{"formula": "LiNbO3-type MgSiO₃", "case": "under uniaxial strain of -1.6% in the [1-100] direction", "xc": "GGA-PBEsol", "unit-cell edge length a [Å]": 4.794, "c lattice constant [Å]": 12.47, "calculated density [g/cm^3]": 3.991, "average nearest-neighbor distance ⟨d_NN⟩ [Å]": 1.803, "distance from silicon to the closest atom in its first coordination shell [Å]": 1.753, "distance from silicon to the furthest atom in its first coordination sphere [Å]": 1.870, "experiment": "unstrained MgSiO3 (enstatite, Pbca): density 3.209 g/cm³ (298 K, given as specific gravity)"}
{"formula": "GeBi₃SbS₇", "sg": "No. 156", "xc": "rVV10", "unit-cell edge length a [Å]": 4.032, "c lattice constant [Å]": 21.73, "calculated density [g/cm^3]": 5.675, "average nearest-neighbor distance ⟨d_NN⟩ [Å]": 2.777}
{"formula": "Bi₂Te₂Se", "sg": "No. 166", "case": "ε_biax = -3% in the (0001) plane", "xc": "PBE+D3(BJ)", "unit-cell edge length a [Å]": 4.169, "c lattice constant [Å]": 30.74, "calculated density [g/cm^3]": 8.097, "average nearest-neighbor distance ⟨d_NN⟩ [Å]": 3.034, "distance from tellurium to the closest atom in its first coordination shell [Å]": 3.027, "distance from tellurium to the furthest atom in its first coordination sphere [Å]": 3.027, "experiment": "unstrained Bi2Te2Se (kawazulite, R-3m): density 7.5 g/cm³; unstrained Bi2Te2Se (tetradymite type, R-3m): a = 4.298 Å"}
{"formula": "D022 TaAl₃", "xc": "GGA-PBEsol", "unit-cell edge length a [Å]": 3.826, "c lattice constant [Å]": 8.498, "calculated density [g/cm^3]": 6.991, "average nearest-neighbor distance ⟨d_NN⟩ [Å]": 2.706, "distance from tantalum to the closest atom in its first coordination shell [Å]": 2.706, "distance from tantalum to the furthest atom in its first coordination sphere [Å]": 2.859, "experiment": "a = 3.839, c = 8.535 Å (D022), density 6.74 g/cm³ (tetragonal, theoretical density)"}
{"formula": "CoNiSb₆", "sg": "No. 12", "case": "ε_biax = -1% in the (001) plane", "xc": "GGA-PBE", "unit-cell edge length a [Å]": 12.82, "cell parameter along the b axis [Å]": 9.087, "c lattice constant [Å]": 9.170, "calculated density [g/cm^3]": 7.372, "average nearest-neighbor distance ⟨d_NN⟩ [Å]": 2.538, "distance from antimony to the closest atom in its first coordination shell [Å]": 2.526}
{"formula": "GeSb₂Se₄", "sg": "No. 119", "case": "P = 1.5 GPa", "xc": "r²SCAN", "unit-cell edge length a [Å]": 5.651, "c lattice constant [Å]": 11.15, "calculated density [g/cm^3]": 5.898, "average nearest-neighbor distance ⟨d_NN⟩ [Å]": 2.793, "distance from selenium to the closest atom in its first coordination shell [Å]": 2.752, "distance from selenium to the furthest atom in its first coordination sphere [Å]": 2.834}
{"formula": "MgZn₂O₃", "sg": "No. 36", "case": "ε_biax = +2% in the (010) plane", "xc": "GGA-PBE", "unit-cell edge length a [Å]": 3.365, "cell parameter along the b axis [Å]": 16.70, "c lattice constant [Å]": 5.363, "calculated density [g/cm^3]": 4.474, "average nearest-neighbor distance ⟨d_NN⟩ [Å]": 2.005, "distance from oxygen to the closest atom in its first coordination shell [Å]": 1.997}
{"formula": "stannite Cu₂ZnSnS₄", "case": "ε_biax = -0.8% in the (001) plane", "xc": "GGA-PBE", "unit-cell edge length a [Å]": 5.423, "c lattice constant [Å]": 11.08, "calculated density [g/cm^3]": 4.479, "average nearest-neighbor distance ⟨d_NN⟩ [Å]": 2.342, "distance from zinc to the closest atom in its first coordination shell [Å]": 2.368, "distance from zinc to the furthest atom in its first coordination sphere [Å]": 2.368, "experiment": "unstrained Cu2ZnSnS4 (kesterite, I-42m): a = 5.427, c = 10.848 Å (powder, X-ray diffraction), density 4.54 g/cm³ (powder, measured density, not X-ray, direct density measurement)"}
{"formula": "CuMnO₂", "sg": "No. 2", "case": "under uniaxial strain of +1.5% in the [001] direction", "xc": "GGA-PBE", "unit-cell edge length a [Å]": 2.878, "cell parameter along the b axis [Å]": 3.170, "c lattice constant [Å]": 6.017, "calculated density [g/cm^3]": 5.271, "average nearest-neighbor distance ⟨d_NN⟩ [Å]": 1.875, "distance from copper to the closest atom in its first coordination shell [Å]": 1.857, "experiment": "CuMnO2 (triclinic distorted delafossite, C-1 setting, P-1): a = 5.575, b = 2.88, c = 5.893 Å (2 K, neutron powder diffraction, on the paper's own axes); unstrained CuMnO2 (crednerite, C2/m): density 5.34 g/cm³"}
{"formula": "Li2MnV2O7", "sg": "Cmcm", "xc": "PBE+U", "unit-cell edge length a [Å]": 17.70, "cell parameter along the b axis [Å]": 5.191, "c lattice constant [Å]": 5.347}
{"formula": "CsCl-type PdIn", "case": "P = 3 GPa", "xc": "GGA-PBEsol", "unit-cell edge length a [Å]": 3.226, "calculated density [g/cm^3]": 10.94, "average nearest-neighbor distance ⟨d_NN⟩ [Å]": 2.794, "distance from palladium to the closest atom in its first coordination shell [Å]": 2.794, "distance from palladium to the furthest atom in its first coordination sphere [Å]": 2.794, "dilatation ΔV/V [%]": -2.036, "experiment": "PdIn (CsCl type, Pm-3m) at ambient pressure: a = 3.22 Å"}
{"formula": "Ni₃Au₃Sn₂", "sg": "No. 166", "xc": "GGA-PBEsol", "unit-cell edge length a [Å]": 4.311, "c lattice constant [Å]": 23.61, "calculated density [g/cm^3]": 13.16, "average nearest-neighbor distance ⟨d_NN⟩ [Å]": 2.581, "distance from tin to the closest atom in its first coordination shell [Å]": 2.490, "distance from tin to the furthest atom in its first coordination sphere [Å]": 2.867}
{"formula": "KNaH₂S₂", "sg": "No. 6", "xc": "GGA-PBE", "remark": "doubtful", "unit-cell edge length a [Å]": 4.230}
{"formula": "Na3OCl", "sg": "Pm-3m", "xc": "DFT-LDA", "unit-cell edge length a [Å]": 4.386, "calculated density [g/cm^3]": 2.370, "average nearest-neighbor distance ⟨d_NN⟩ [Å]": 2.375, "experiment": "a = 4.492 Å (295 K, powder X-ray diffraction)"}
{"formula": "AlAg2Ni", "sg": "Pmm2", "case": "at 12 GPa", "xc": "GGA-PBEsol", "unit-cell edge length a [Å]": 2.761, "cell parameter along the b axis [Å]": 4.225, "c lattice constant [Å]": 4.627, "calculated density [g/cm^3]": 9.274, "average nearest-neighbor distance ⟨d_NN⟩ [Å]": 2.595, "average distance from the Al site to its 12 nearest neighbors [Å]": 2.666}
{"formula": "VW2MoS8", "sg": "P3m1", "case": "at 1.5 GPa", "xc": "PBE+D3(BJ)", "unit-cell edge length a [Å]": 3.136, "c lattice constant [Å]": 23.50, "calculated density [g/cm^3]": 6.397, "average nearest-neighbor distance ⟨d_NN⟩ [Å]": 2.383, "distance from sulfur to the closest atom in its first coordination shell [Å]": 2.336, "distance from sulfur to the furthest atom in its first coordination sphere [Å]": 2.401}
{"formula": "alpha-Si3N4", "sg": "P31c", "xc": "GGA-PBEsol", "unit-cell edge length a [Å]": 7.774, "c lattice constant [Å]": 5.635, "calculated density [g/cm^3]": 3.160, "average nearest-neighbor distance ⟨d_NN⟩ [Å]": 1.732, "d_min(Si–any atom) [Å]": 1.726, "experiment": "a = 7.752, c = 5.62 Å (α, wool, X-ray diffraction), density 3.2 g/cm³ (α, 300 K)"}
{"formula": "HfWCoSi₂", "sg": "No. 119", "case": "ε_biax = +3% in the (001) plane", "xc": "GGA-PBEsol", "unit-cell edge length a [Å]": 3.838, "c lattice constant [Å]": 10.26, "calculated density [g/cm^3]": 10.49, "average nearest-neighbor distance ⟨d_NN⟩ [Å]": 2.455, "distance from tungsten to the closest atom in its first coordination shell [Å]": 2.392, "distance from tungsten to the furthest atom in its first coordination sphere [Å]": 2.714}
{"formula": "MgHgF₃", "sg": "No. 221", "xc": "GGA-PBEsol", "unit-cell edge length a [Å]": 3.995, "calculated density [g/cm^3]": 7.341, "average nearest-neighbor distance ⟨d_NN⟩ [Å]": 2.163}
{"formula": "Ba₂CuSe₃", "sg": "No. 174", "case": "P = 3 GPa", "xc": "r²SCAN", "unit-cell edge length a [Å]": 7.389, "c lattice constant [Å]": 4.544, "calculated density [g/cm^3]": 4.445, "average nearest-neighbor distance ⟨d_NN⟩ [Å]": 2.545, "distance from barium to the closest atom in its first coordination shell [Å]": 3.032, "distance from barium to the furthest atom in its first coordination sphere [Å]": 3.161}
{"formula": "FePdNiPt", "sg": "No. 123", "case": "ε_biax = -1.2% in the (001) plane", "xc": "GGA-PBEsol", "unit-cell edge length a [Å]": 3.730, "c lattice constant [Å]": 7.436, "calculated density [g/cm^3]": 13.36, "average nearest-neighbor distance ⟨d_NN⟩ [Å]": 2.567, "distance from nickel to the closest atom in its first coordination shell [Å]": 2.542, "distance from nickel to the furthest atom in its first coordination sphere [Å]": 2.637}
{"formula": "Sn₂SSe₃", "case": "two-dimensional crystal", "xc": "DFT-LDA", "unit-cell edge length a [Å]": 3.729, "cell parameter along the b axis [Å]": 6.453, "average nearest-neighbor distance ⟨d_NN⟩ [Å]": 2.627, "vertical distance between the top and bottom atoms [Å]": 3.193}
{"formula": "HfZrO₄", "sg": "No. 115", "case": "ε_biax = +0.5% in the (001) plane", "xc": "GGA-PBEsol", "unit-cell edge length a [Å]": 3.587, "c lattice constant [Å]": 5.144, "calculated density [g/cm^3]": 8.373, "average nearest-neighbor distance ⟨d_NN⟩ [Å]": 2.072, "distance from hafnium to the closest atom in its first coordination shell [Å]": 2.066, "distance from hafnium to the furthest atom in its first coordination sphere [Å]": 2.066}
{"formula": "NaHZnSiO₄", "sg": "No. 19", "xc": "GGA-PBEsol", "unit-cell edge length a [Å]": 5.165, "cell parameter along the b axis [Å]": 7.659, "c lattice constant [Å]": 9.335, "calculated density [g/cm^3]": 3.264, "average nearest-neighbor distance ⟨d_NN⟩ [Å]": 1.603, "distance from sodium to the closest atom in its first coordination shell [Å]": 2.435}